First-principles data

Al4BiAsSb2 (R3m) was studied in HSE06, where its effective mass of electrons equals 0.11 mₑ.

GeSiC3 (R-3m) was studied in r²SCAN-L (remark: doubtful: it includes the strain energy of another functional's geometry), where its formation energy from the elements equals 0.4 eV atom⁻¹.

BaRhIrSn2 (I-4m2) was studied in r2SCAN, where its cell parameter a equals 4.488 angstrom, its length of lattice vector c equals 12.01 angstrom, its ρ equals 9.201 g cm⁻³ and its average distance from each atom to its closest neighbor equals 2.808 angstrom.

Within HSE06, NiCuSb2 (P-3m1) (biaxially strained by +2% in the (11-20) plane, cell otherwise fixed) is found to have a near-Fermi-level density of states (DOS, window half-width ≈ 0.2 eV) of 0.285 states/eV per atom, a mean magnitude of the group velocity on the Fermi surface of 9.180 10⁵ m/s, an E_strain of 9.087 meV per atom and a mean in-plane stress (negative in compression) of 3.719 GPa.

CsH2N (P21/m) was studied in AM05, where its atomic volume equals 19 Å³/atom.

Within AM05, zinc-blende BP (F-43m) (+4.5% shear strain between [110] and [001]) is found to have a frequency of the lowest Γ-point optical mode (negative values denote imaginary frequencies) of 806.3 cm^-1.

Within PBEsol+D3, LiNaSO4 (I-4) is found to have a polycrystalline shear modulus in the Voigt-Reuss-Hill approximation of 9.48 GPa, a VRH Young's modulus of 26.32 GPa, an elastic stiffness constant C11 of 58.20 GPa, an elastic stiffness constant C12 of 31.12 GPa and an elastic stiffness constant C13 of 34.01 GPa.

Within r2SCAN, cubic perovskite CsVF3 is found to have a cell parameter a of 4.266 angstrom, a ρ of 5.150 g cm⁻³ and an average distance from each atom to its closest neighbor of 2.310 angstrom.

Within HSE06, hexagonal iron monogermanide (P6/mmm) is found to have an atomic volume of 16 Å³/atom. In experiments on FeGe (P213), the volume is 12.89 Å³/atom (diffraction).

Within HSEsol, Ta6Nb (R-3) is found to have an atomic volume of 18 Å³/atom.

Within SG4, ZrPdGa (P-6m2) (lattice parameters set to NbPdGa values) (remark: doubtful) is found to have a near-Fermi-level density of states (DOS, window half-width ≈ 0.2 eV) of 0.467 states/eV per atom.

Within PET-OMAD-S (machine-learned potential), GePb3SiC4Sn (P1) is found to have a formation energy from the elements of 0.9 eV atom⁻¹.

OsFeP4 (P2/m) was studied in mBJ, where its calculated band gap equals 0.6 eV.

barium silicide (P6/mmm) (+1% uniaxial strain parallel to [11-20]) was studied in PBEsol, where its atomic volume equals 24 Å³/atom. When unstrained BaSi2 (P6/mmm) is measured, the volume is 26.87 Å³/atom (diffraction).

Within HSE06, Ti2PdAg (Fm-3m) is found to have an atomic volume of 17 Å³/atom.

pyrochlore-type scandium pyrosilicate (under 8 GPa pressure) was studied in PBEsol (remark: without LO-TO splitting), where its maximum zone-center phonon frequency (no LO-TO splitting) equals 894 cm^-1.